DFT results

compound; space group; case; method; remark; result; lab value
HgZn2Te3; P6_3mc, #186; -; Stillinger-Weber (force field); -; "elastic stiffness constant C44 15.01 GPa; Poisson's ratio (Voigt–Reuss–Hill average) 0.336; aggregate compressional wave velocity VP 3.339 km s⁻¹; transverse sound velocity vt of the polycrystalline aggregate 1.661 km s⁻¹; Debye characteristic temperature from elastic data 178.5 K"; -
CdZn2Se3; P6_3mc, #186; -; GGA-PBEsol; -; calculated lowest direct band-gap energy E_dir 0.877 eV; -
Pt3Si7; Im-3m, #229; -; LDA; -; calculated E_gap 0.00 eV; -
CoAg2Cu5; P3m1, #156; -; GGA-PBE; -; calculated E_gap 0.00 eV; -
Mo; Fm-3m, #225; -; GGA-PBE; -; "mean density of states in a window of roughly ±0.2 eV centred on EF 1.314 states/eV per atom; average electron speed at the Fermi level 5.263 10⁵ m/s"; -
Ba2MgOsO6; Fm-3m, #225; at 3 GPa; r²SCAN; -; "mean density of states in a window of roughly ±0.2 eV centred on EF 0.407 states/eV per atom; spin polarization near EF 99.92 %; largest atomic spin magnetic moment 0.876 Bohr magnetons"; -
PdFe; R-3m, #166; -; GGA-PBEsol; -; "mass per unit volume 10.17 g/cc; mean nearest-neighbour (NN) spacing 2.642 Å; unit-cell parameter a 2.670 Å; cell parameter along the c axis 12.87 Å; ⟨d⟩ from the Pd site to its 12 NNs 2.656 Å"; -
ScAuF4; R-3m, #166; -; PET-MAD-S 1.6+D3(BJ) (machine-learned potential); -; enthalpy of formation -2.89 eV/atom; -
wurtzite GaP; -; -; r²SCAN; -; calculated E_gap 1.81 eV; GaP (P63mc): band gap = 2.19 eV (nanostructure, film, 10 K, photoluminescence excitation)
Cu2CdSnO4; P-3m1; at 4 GPa; GGA-PBEsol; doubtful; total magnetic moment per atom 0.07 μB per atom; -
ordered Si0.5Ge0.5O2; I-4m2, #119; -; GGA-PBE; -; "elastic stiffness constant C33 296.8 GPa; elastic stiffness constant C44 117.3 GPa; Poisson's ratio (Voigt–Reuss–Hill average) 0.268; aggregate compressional wave velocity VP 8.686 km s⁻¹; transverse sound velocity vt of the polycrystalline aggregate 4.890 km s⁻¹; Debye characteristic temperature from elastic data 753.9 K"; -
NbTiSi4; C2/m, #12; +0.75% biaxial strain in the (001) plane; WC; -; mean density of states in a window of roughly ±0.4 eV centred on EF 0.415 states/eV per atom; -
MgLa2BiO6; R-3, #148; at 4 GPa; GGA-PBEsol; -; "unit-cell parameter a 5.851 Å; cell parameter along the c axis 13.68 Å; mass per unit volume 7.458 g/cc; mean nearest-neighbour (NN) spacing 2.120 Å; distance from lanthanum to the closest atom in its first coordination shell 2.330 Å; longest La–X distance (X = first-shell neighbor) 2.330 Å"; -
BaPt3O6; Cmmm, #65; -; GGA-PBEsol; -; "mass per unit volume 10.56 g/cc; mean nearest-neighbour (NN) spacing 2.053 Å; unit-cell parameter a 7.368 Å; lattice constant b 10.54 Å; cell parameter along the c axis 3.314 Å; ⟨d⟩ from the Ba site to its 8 NNs 2.602 Å"; -
Tl3SbO3; R3m, #160; -; GGA-PBE; -; direction-averaged hole mass mh (harmonic mean) 0.953 mₑ; -
CrB-type ZrNi; -; -; GGA-PBEsol; -; cell volume per atom 16.2 Å³/atom; volume = 16.65 Å³/atom (diffraction)
CdZn3S2Se2; R3m, #160; -; GGA-PBEsol; -; "direction-averaged hole mass mh (harmonic mean) 0.264 mₑ; shear modulus (VRH average) 25.98 GPa; Young's modulus (Voigt–Reuss–Hill average) 68.97 GPa; elastic stiffness constant C11 106.3 GPa; elastic stiffness constant C12 47.34 GPa"; -
Ni4ZnO5; C2/m, #12; -; PBE+U; -; cell volume per atom 9.5 Å³/atom; -
TaSiC2; P63mc; at 12 GPa; GGA-PBEsol; -; total DOS at the Fermi energy 0.357 states/eV per atom; -
KNaGa2O4; P-1, #2; -; SevenNet-0 (machine-learned potential); -; cell volume per atom 11.8 Å³/atom; -
GeBiGaSe4; I-4m2, #119; at 3 GPa; GGA-PBE; -; cell volume per atom 24.1 Å³/atom; -
ordered Sn0.5Ge0.5; Pmma, #51; +2.25% shear strain between [100] and [010]; r²SCAN; -; calculated E_gap 0.00 eV; -
C40 WSi2; -; -4.5% biaxial strain in the (0001) plane; GGA-PBE; -; calculated E_gap 0.39 eV; WSi2 (hexagonal, P6222): band gap = 0.4 eV (film, thermal gap from intrinsic region above 800 K, metastable phase, sheet resistivity vs temperature)
Li2SbNbO6; R-3; +0.75% uniaxial strain along [0001]; HSE06@PBE; -; calculated lowest direct band-gap energy E_dir 5.213 eV; -
HgZnSSe; R3m; +1% uniaxial strain along [0001]; Stillinger-Weber (force field); -; cell volume per atom 24.1 Å³/atom; -
MgZn5S3Se3; P3m1, #156; -; HSE06@PBE; -; calculated E_gap 2.64 eV; -
Rb2CaH4; I4/mmm, #139; -3% biaxial strain in the (110) plane, other dimensions held; HSE06@PBE; -; calculated E_gap 4.47 eV; -
ordered PbS0.5Se0.5; P4/mmm, #123; -; revPBE; -; cell volume per atom 29.3 Å³/atom; -
CoFeNi2; Pmmm, #47; -; MACE-MPA-0 (machine-learned potential); not the ground state; Debye characteristic temperature from elastic data 509.0 K; -
half-Heusler YPtBi; -; -1% uniaxial strain along [111]; GGA-PBE; -; calculated E_gap 0.00 eV; -
Co4GaGe3; R3, #146; -1% biaxial strain in the (11-20) plane; GGA-PBEsol; -; "mean density of states in a window of roughly ±0.2 eV centred on EF 0.714 states/eV per atom; spin polarization near EF -48.95 %; largest atomic spin magnetic moment 0.261 Bohr magnetons; total energy per atom referenced to zero strain 2.489 meV atom⁻¹; mean in-plane stress σ∥ (positive = tensile) -3.269 GPa"; -
Sr5Si3; I4/mcm, #140; +0.5% biaxial strain in the (001) plane; GGA-PBEsol; doubtful; mean density of states in a window of roughly ±0.4 eV centred on EF 0.491 states/eV per atom; -